compound & space group & case & functional & remark & result & expt. \\
\hline
spinel CoCr2O4 & Fd-3m & on the r2SCAN structure & HSE06 & on the structure from r²SCAN, of the electrons alone, at long wavelengths & optical refractive index 2.17; birefringence magnitude 0.000 & - \\
lutetium nickel borocarbide & I4/mmm & - & r2SCANh & - & G (polycrystalline average) 81.2 GPa; E_iso 215 GPa; polycrystalline Poisson's ratio ν 0.325; second-order elastic constant C11 302 GPa; second-order elastic constant C12 169 GPa; second-order elastic constant C13 147 GPa & C11 293.9 GPa (77 K, ultrasonic phase method), C12 163.4 GPa (77 K, ultrasonic phase method) \\
rock-salt barium oxide & Fm3̄m & structure relaxed at the r²SCAN level & r2SCAN with spin-orbit coupling, by independent particles and with the shift to HSE06's gap, at long wavelengths & - & optical refractive index 1.92; birefringence magnitude 0.000 & refractive index 1.98 (at 589.3 nm, 293 K) \\
CsOH & Cmc21 & - & vdW-DF3-opt2 & - & a 4.313 Å; length of lattice vector b 11.292 Å; cell length c 4.408 Å & - \\